First-principles data

Formula  Space group  Case  expt.  Theory  Result
rhombohedral Al3 Ga1 N4  #160  4 GPa  -  DFT (r2SCAN)  a-axis lattice constant 3.093 Å; unit cell dimension c 30.32 Å; density ρ 4.098 g/cm³; avg. NN distance rNN 1.883 Å; shortest Al–neighbor distance in the first coordination shell 1.869 Å; d_max from Al to its first coordination shell 1.890 Å
α-tin(II) selenide  #62  +0.8% uniaxial strain parallel to [100]  SnSe (orthorhombic Pnma): a = 11.48 Å (Pnma setting, powder X-ray diffraction, on the paper's own axes); unstrained SnSe (orthorhombic distorted rock salt, Pnma): density 6.18 g/cm³ (300 K)  r2SCAN+rVV10  a-axis lattice constant 11.67 Å; lattice parameter b 4.128 Å; unit cell dimension c 4.552 Å; density ρ 5.987 g/cm³; avg. NN distance rNN 2.753 Å; shortest Se–neighbor distance in the first coordination shell 2.753 Å
orthorhombic dicalcium cuprate  #71  +1% uniaxial strain parallel to [001]  Ca2CuO3 (Immm): a = 3.259, b = 3.779, c = 12.239 Å (diffraction, on the paper's own axes); unstrained Ca2CuO3 (Immm): density 4.28 g/cm³ (single crystal, directly measured density)  DFT (r2SCAN)  a-axis lattice constant 3.242 Å; lattice parameter b 3.769 Å; unit cell dimension c 12.22 Å; density ρ 4.264 g/cm³; avg. NN distance rNN 2.057 Å; shortest O–neighbor distance in the first coordination shell 1.885 Å
tetragonal Ge1 La1 Ru1  #129  -  -  DFT (r2SCAN)  a-axis lattice constant 4.340 Å; unit cell dimension c 7.074 Å; density ρ 7.793 g/cm³; avg. NN distance rNN 2.703 Å; average nearest-neighbor distance around Ge (CN = 4) 2.519 Å
rhombohedral Al1 As1 Se1 Zn1  #160  -  -  DFT (r2SCAN)  a-axis lattice constant 4.009 Å; unit cell dimension c 19.62 Å; density ρ 4.492 g/cm³; avg. NN distance rNN 2.431 Å
rhombohedral As2 Bi1 Sb1  #160  +1% uniaxial strain parallel to [1-100]  -  r2SCAN+D3(BJ)  a-axis lattice constant 4.041 Å; unit cell dimension c 24.02 Å; density ρ 7.092 g/cm³; avg. NN distance rNN 2.743 Å; shortest As–neighbor distance in the first coordination shell 2.713 Å; d_max from As to its first coordination shell 2.783 Å
tetragonal Ag1 Nb2  #129  -  -  DFT (PBEsol)  a-axis lattice constant 3.321 Å; unit cell dimension c 9.415 Å; density ρ 9.390 g/cm³; avg. NN distance rNN 2.811 Å; average nearest-neighbor distance around Ag (CN = 9) 2.838 Å
tetragonal La1 P1 Rh1  #109  -  a = 4.185 Å  DFT (r2SCAN)  a-axis lattice constant 4.141 Å; unit cell dimension c 14.38 Å; density ρ 7.348 g/cm³; avg. NN distance rNN 2.634 Å